Simulation summary

At the r²SCAN level, O$_{2}$Si in C2 shows a ΔH$_{f}$ of -3.0 eV per atom. Experimentally, O2Si (P3221) has a formation enthalpy of -910.6 kJ/mol (298.15 K, CODATA key value).

At the r²SCAN+rVV10 level, Li$_{4}$MnTe$_{3}$ in P-3m1 shows an energy gain ΔE of the lowest spin order identified, collinear or noncollinear, vs. the candidate's own order of 8.4 meV per magnetic atom, a non-collinear energy gain ΔE at fixed cell and atomic positions of 7.0 meV per magnetic atom, an angle between the nearest non-collinear spins of 120 °, a noncollinear (NCL) energy gain ΔE vs. the lowest collinear (CL) state of 6.6 meV per magnetic atom, a stabilisation energy of non-coplanar magnetic order with respect to the lowest-energy planar or collinear order of 0.0 meV per magnetic atom and an energy of the FM state above the lowest magnetic order (collinear or noncollinear) of 68 meV per magnetic atom.

According to r²SCAN, CoFePd$_{2}$Pt$_{2}$ in Amm2 has an anisotropy field μ0H_A (self-consistent r2SCAN) of 6.0 T, a self-consistent magnetic hardness factor κ at the r2SCAN level of 1.80, a self-consistent r2SCAN energy-product limit of 170 kJ/m³ and a magnetization μ_0M (r2SCAN) of 0.92 T.

At the r²SCAN level, a (100)-oriented O$_{4}$PdTi surface in I4$_{1}$md shows a surface energy per unit area of 1.1 J m-2.

According to r²SCAN+U+rVV10, N$_{2}$O$_{6}$Ti in P-1 has a total magnetic moment per atom of 0.0 μB/atom.

At the r²SCAN level, a (11-23)-oriented FeKO$_{2}$ surface in R3 (remark: may be polar) shows a surface energy per unit area of 0.7 J m-2.

According to r²SCAN+rVV10, Ti2MoAs5 in C2/m has a mean atomic volume of 18 Å^3/atom.

According to r²SCAN, CaAs2O6 in P-31m has a bulk modulus K of 133 GPa.

At the derived from the RPA on the spins' coupling (on r²SCAN+U's orbitals) level, VPS3 in C2/m shows an energy gain of the best antiparallel spin arrangement over parallel alignment in the random phase approximation of 182 meV per magnetic atom.

According to r²SCAN, GeS in P6$_{3}$mc has a mean atomic volume of 29 Å^3/atom. In experiments on GeS (Pnma), the volume is 20.48 Å³/atom (diffraction).

At the r²SCAN+DMFT at 600 K with a fixed double counting level, C$_{3}$NbV$_{5}$ in C2/m shows a magnetic-ion PDOS normalized to the total DOS at the poorer DMFT gap edge (0 when the gap is absent or determined by a wide band) of 0.00 %.

At the HSE06 level, AsCa in P-62m shows a calculated smallest direct band-gap energy E$_{g}$,dir of 1.60 eV.

According to HSE06, Cs$_{2}$FeNiO$_{4}$ in P222$_{1}$ has a calculated smallest direct band-gap energy E$_{g}$,dir of 3.26 eV, a calculated SOC-corrected band gap of 3.22 eV, a density of 5.09 g/cm^3 and a formation energy with respect to competing phases of 47 meV per atom.

At the r²SCAN+U level, CuGaO$_{5}$V in Pnma shows a rigidity modulus of 45 GPa and a Young's modulus of 120 GPa.

At the HSE06 level, Rh2S3 in R-3 shows a calculated smallest direct band-gap energy E$_{g}$,dir of 0.96 eV. Measurements on Rh2S3 (orthorhombic, Pbcn) find a band gap of 0.8 eV (thermal gap).

According to r²SCAN, AuCa$_{4}$LiSi$_{2}$ in I4/mcm has a relative excess of the density of states just below the Fermi level over that just above of 36 % and a density of states on the low-DOS side of the Fermi energy of 0.28 per eV per atom.

At the r²SCAN level, AlO$_{5}$RhZr in Pc shows a calculated smallest direct band-gap energy E$_{g}$,dir of 1.87 eV.

According to r²SCAN, Hf$_{3}$N$_{3}$Y in R-3m has a ΔH$_{f}$ of -1.7 eV per atom.

According to r²SCAN, Ba$_{2}$CuTe$_{3}$ in P2$_{1}$/c has a ΔH$_{f}$ of -1.4 eV per atom.

At the r²SCAN level, B$_{3}$Ru in I4/mmm shows a ΔH$_{f}$ of 0.1 eV per atom.

According to r²SCAN, InNi$_{2}$Ti$_{2}$ in P4/mbm has a rigidity modulus of 73 GPa and a Young's modulus of 188 GPa.

According to r²SCAN, Co$_{2}$Mn$_{3}$Y in Cmmm has a total magnetic moment per atom of 0.8 μB/atom.

At the r²SCAN level, BiNi$_{2}$V in P6$_{3}$/mmc shows a ΔH$_{f}$ of 0.2 eV per atom.

At the r²SCAN+U level, NiO$_{5}$V$_{2}$ in C2/c shows an E(lowest non-altermagnetic order) − E(lowest altermagnetic order) of -11.4 meV per magnetic atom.